Calculated properties

HSE06 predicts that the (100) surface of CdZnSSe (Pmn21) (6.1 Å film) has a calculated energy band gap of 3.03 eV. Experiment gives Cd0.5Zn0.5S0.5Se0.5 (wurtzite, P63mc) a band gap of 2.43 eV (film, 300 K, optical transmission).
r2SCAN+rVV10 predicts that InCuSTe (010) (No. 9) (12.4 Å film) has a calculated energy band gap of 0.94 eV.
PBEsol gives LaSrTeSe (11-20) (No. 160) (8.8 Å film) a calculated energy band gap of 0.00 eV.
HSE06 gives NiHfGe2 (No. 129) a calculated energy band gap of 0.00 eV.
HSE06 predicts that InBi2S4I (010) (No. 12) (9.8 Å film) has a calculated energy band gap of 2.33 eV.
N12-SX predicts that a two-dimensional crystal of RhPoAt (No. 12) (3 layers) has a calculated energy band gap of 0.70 eV.
HSE06 gives RuMo2Te4 (010) (No. 2) (13.9 Å film) a calculated energy band gap of 0.73 eV.
HSE12s predicts that Sc4Li2Al3Ga (Amm2) has a calculated energy band gap of 0.00 eV.